Simulation summary

Ga4PBiSb2 [I-4] by PET-OMat-S (machine-learned potential) => bulk elastic modulus 46 GPa
monoclinic Fe2CoPdB2 [Cm] by SevenNet-0 (machine-learned potential) => bulk elastic modulus 223 GPa
rhombohedral Bi2CoAlO6 [R3] by MACE-MPA-0 (machine-learned potential) => bulk elastic modulus 92 GPa
trigonal ordered MoS1.5Se0.5 [P3m1] by optB88-vdW => bulk elastic modulus 57 GPa
monoclinic Fe7Co5Ni2 [P2/m] by MACE-MPA-0 (machine-learned potential) => bulk elastic modulus 194 GPa
Hf2TaNi2Si3 [Cm] by SevenNet-0 (machine-learned potential) => bulk elastic modulus 189 GPa
tetragonal SrVAs2 [I4/mmm] by GGA-PBEsol => bulk elastic modulus 75 GPa
trigonal SnPbGe2 [P3m1] by PET-OMAD-S (machine-learned potential) => bulk elastic modulus 44 GPa
Cu5S4Se [R3m] by PET-MAD-S 1.6 (machine-learned potential) => bulk elastic modulus 90 GPa
trigonal Cu2GaScO4 [P-3m1] by SevenNet-0+D3(BJ) (machine-learned potential) => bulk elastic modulus 138 GPa
SnTe [Pnma] by LDA => bulk elastic modulus 31 GPa; vs measured: SnTe (Fm-3m): bulk modulus 37.8 GPa (isotropic average of measured elastic constants)
orthorhombic MnFeCo2Ni4 [Pmm2] by MACE-MPA-0 (machine-learned potential) => bulk elastic modulus 180 GPa